DFT results

Task: estimate the r2SCAN+D3(BJ) result for rocksalt ZnO.
Answer: theoretical band gap 1.62 eV
In experiments on ZnO (phase not stated), the band gap is 3.37 eV (bulk literature value).

Task: estimate the mBEEF result for stannite Cu2ZnGeS4 [I-42m] (-1.5% biaxial strain in the (001) plane, other dimensions held).
Answer: theoretical band gap 1.03 eV
As measured, unstrained Cu2ZnGeS4 (stannite, I-42m) has a band gap of 2.25 eV (300 K, direct).

Task: estimate the HSE06 hybrid DFT result for In2Al2AsSb3 [P3m1].
Answer: theoretical band gap 0.39 eV

Task: estimate the r2SCAN meta-GGA result for SrNiTeO6 [P312] (+3.6% biaxial strain in the (0001) plane, other dimensions held).
Answer: theoretical band gap 1.48 eV

Q: What does OFR2 give for V4GaAlN2 [P-6m2]?
A: The theoretical band gap is 0.00 eV.

Task: estimate the r2SCAN meta-GGA result for Mg3Zn5Ge4 [P-43m].
Answer: theoretical band gap 0.00 eV

Q: What does HSE06 hybrid DFT give for SiTe2 [Fd-3m]?
A: The theoretical band gap is 0.00 eV.

Task: estimate the N12-SX result for Ca2IrH5 [I4mm].
Answer: theoretical band gap 1.64 eV

Task: estimate the HSE06 hybrid DFT result for AlTi [Cmme].
Answer: theoretical band gap 0.00 eV
When AlTi (P4/mmm) is measured, the band gap is 0 eV (metallic, no gap).

Q: What does GW (G₀W₀@r2SCAN) give for scheelite-type SrMoO4 [I41/a]?
A: The theoretical band gap is 6.00 eV.

Task: estimate the HSE06 hybrid DFT result for Ni2VPO7 [Cm].
Answer: theoretical band gap 3.75 eV

Task: estimate the LDA+SOC result for ZnCrF6 [R-3].
Answer: theoretical band gap 0.00 eV

Q: What does N12-SX give for FrCsAgGaCl6 [F-43m]?
A: The theoretical band gap is 2.19 eV.

Q: What does HSE12s give for Y2FeZnC [P4/mmm] (+3.6% uniaxial strain along [110])?
A: The theoretical band gap is 0.00 eV.

Q: What does r2SCAN+D3(BJ) give for Zn2SeTe [P-4m2] (+1.5% uniaxial strain along [001], other dimensions held)?
A: The theoretical band gap is 1.46 eV.
Experiment gives unstrained ZnSe0.5Te0.5 (alloy, F-43m) a band gap of 2.12 eV.

Task: estimate the DFT (PBEsol) result for Mg2PtZn [P63/mmc].
Answer: theoretical band gap 0.00 eV

Q: What does DFT (PBEsol) give for SrCa2Tl2As4 [C2/m]?
A: The theoretical band gap is 0.00 eV.

Task: estimate the r2SCAN meta-GGA result for SnSi5 [I-4m2] (+3% uniaxial strain along [001]).
Answer: theoretical band gap 0.40 eV

Task: estimate the DFT (PBEsol) result for WS3 [P4/nmm].
Answer: theoretical band gap 0.00 eV

Task: estimate the LDA (VWN) result for Sc2S2Te [Immm].
Answer: theoretical band gap 0.71 eV

Q: What does rev-vdW-DF2 give for Au2LiZn4 [R-3m]?
A: The theoretical band gap is 0.00 eV.

Task: estimate the rVV10 result for rocksalt YN (+1.2% shear strain between [001] and [110]).
Answer: theoretical band gap 0.22 eV
In experiments on unstrained YN (Fm-3m), the band gap is 1.5 eV.

Q: What does r2SCAN meta-GGA give for NaMoCl6 [R-3] (+3% uniaxial strain along [0001], other dimensions held)?
A: The theoretical band gap is 0.00 eV.

Q: What does TASK give for HfZrO4 [I41/a]?
A: The theoretical band gap is 5.49 eV.

Q: What does r2SCAN meta-GGA give for Y2ZnIn [Fm-3m] (+1.5% biaxial strain in the (110) plane, other dimensions held)?
A: The theoretical band gap is 0.00 eV.

Task: estimate the HSE06 hybrid DFT result for Ga2O3 [Pbcn] (+2% uniaxial strain along [001], other dimensions held).
Answer: theoretical band gap 4.10 eV
In experiments on unstrained Ga2O3 (β, C2/m), the band gap is 4.7 eV.

Q: What does r2SCAN+D4 give for CsGaSbH [P3m1]?
A: The theoretical band gap is 0.97 eV.

Q: What does SCAN+rVV10 give for AcCuF6 [C2/m] (at 2.5 GPa)?
A: The theoretical band gap is 2.15 eV.

Q: What does B3PW91 give for orthorhombic Li2NiO2?
A: The theoretical band gap is 3.73 eV.

Q: What does HSE06 hybrid DFT give for Fr4Au4Se3S [Imm2] (at 3 GPa)?
A: The theoretical band gap is 2.46 eV.

Q: What does HSE06 hybrid DFT give for L10 NiFe [P4/mmm] (+1.5% biaxial strain in the (110) plane, other dimensions held) (remark: doubtful: it relaxed to a cell whose proportions differ from the given one's by over 8%)?
A: The theoretical band gap is 0.00 eV.

Task: estimate the HSE12 result for AlPbO3 [P-31m] (+1% uniaxial strain along [11-20]).
Answer: theoretical band gap 1.78 eV